{"compound": "AgPbSeF", "space_group": "P4/nmm", "system": "-1.5% biaxial strain in the (001) plane", "method": "r²SCAN+rVV10+SOC", "volume [Å³/atom]": 20}
{"compound": "c-AsB", "system": "+2% uniaxial deformation along [001]", "method": "PET-OMAD-S+D3(BJ) (machine-learned potential)", "volume [Å³/atom]": 13, "measured": "unstrained AsB (F-43m): volume = 13.63 Å³/atom (diffraction)"}
{"compound": "NbPt", "space_group": "No. 123", "method": "DFT-r2SCAN", "lowest optical phonon at the zone centre (negative if imaginary) [cm⁻¹]": 140.1}
{"compound": "AsCoO4", "space_group": "No. 12", "system": "(100) in-plane biaxial strain of +2.4%", "method": "rVV10", "lowest optical phonon at the zone centre (negative if imaginary) [cm⁻¹]": 190.2}
{"compound": "BrCdCl5Fr2Mn", "space_group": "No. 8", "method": "LDA+U", "electron effective mass [m_e]": 0.38}
{"compound": "wurtzite BeTe", "system": "(0001) in-plane biaxial strain of +2.4%", "method": "SCAN+rVV10", "volume [Å³/atom]": 23}
{"compound": "Hf2NbS12V5", "space_group": "No. 1", "method": "DFT-PBEsol", "bulk modulus [GPa]": 61}
{"compound": "C2NTi3", "space_group": "No. 139", "method": "DFT-HSE06", "remark": "without LO-TO splitting", "highest zone-center phonon [cm-1]": 693}
{"compound": "Co2FePb", "space_group": "No. 225", "method": "PET-OMat-S (machine-learned potential)", "lowest optical phonon at the zone centre (negative if imaginary) [cm⁻¹]": 144.0}
{"compound": "Mg2Cd2SSe3", "space_group": "P3m1", "system": "-1% biaxial strain in the (11-20) plane", "method": "DFT (LDA)", "computed band gap [eV]": 1.1}
{"compound": "Al2Se5", "space_group": "No. 87", "method": "DFT-PBEsol", "mean electronic relative permittivity": 10.21, "long-wavelength refractive index (mean over directions)": 3.195}
{"compound": "MoRh2", "space_group": "No. 71", "method": "DFT-r2SCAN", "volume [Å³/atom]": 14}
{"compound": "InTe", "space_group": "Fm-3m", "system": "-2.4% biaxial strain in the (111) plane", "method": "rSCAN", "volume [Å³/atom]": 30, "measured": "unstrained InTe (Fm-3m): volume = 29.22 Å³/atom (diffraction)"}
{"compound": "InCl", "space_group": "Cmcm", "system": "+1.5% biaxial strain in the (001) plane, other dimensions held", "method": "DFT-HSE06", "computed smallest direct gap [eV]": 2.014}
{"compound": "Ir3Ru3W2", "space_group": "No. 38", "method": "DFT-HSE06", "computed band gap [eV]": 0.0}
{"compound": "K3RbBeP2", "space_group": "R3m", "method": "PET-OMat-S (machine-learned potential)", "transverse speed of sound in a polycrystal [km/s]": 2.099, "elastic Debye temperature [K]": 215.5}
{"compound": "At3NaSr", "space_group": "No. 194", "system": "P = 3 GPa", "method": "DFT-HSE06", "computed smallest direct gap [eV]": 2.299}
{"compound": "BaO3Pd", "space_group": "No. 12", "method": "MACE-MPA-0 (machine-learned potential)", "shear modulus (Hill average) [GPa]": 25.79, "Young's modulus (Hill average) [GPa]": 68.24, "Poisson's ratio (Hill average)": 0.323, "longitudinal speed of sound in a polycrystal [km/s]": 3.990, "transverse speed of sound in a polycrystal [km/s]": 2.041, "elastic Debye temperature [K]": 272.1}
{"compound": "Ba2SnS4", "space_group": "P21/m", "method": "DFT-r2SCAN", "density [g/cm³]": 4.114, "mean distance to the nearest neighbour [Å]": 2.609, "lattice constant a [Å]": 7.173, "lattice constant b [Å]": 7.017, "lattice constant c [Å]": 8.823, "β of the conventional cell [°]": 108.5, "measured": "Ba2SnS4 (α, monoclinic, P21/c): density = 4.24 g/cm³ (X-ray diffraction)"}
{"compound": "BrHOPb", "space_group": "No. 186", "method": "SevenNet-l3i5 (machine-learned potential)", "remark": "without LO-TO splitting", "highest zone-center phonon [cm-1]": 3587}
{"compound": "AgTi4", "space_group": "No. 139", "method": "DFT-r2SCAN", "volume [Å³/atom]": 17}
{"compound": "Au3Cu2V", "space_group": "No. 123", "method": "DFT-HSE06", "remark": "not the ground state; doubtful", "computed band gap [eV]": 0.0}
{"compound": "CaO8SZr2", "space_group": "No. 65", "method": "DFT-PBEsol", "lowest optical phonon at the zone centre (negative if imaginary) [cm⁻¹]": 30.39, "mean electronic relative permittivity": 4.710, "long-wavelength refractive index (mean over directions)": 2.170}
{"compound": "Pb3ZnSn2Te6", "space_group": "Amm2", "method": "PET-OMAD-S (machine-learned potential)", "formation energy [eV/atom]": -0.3}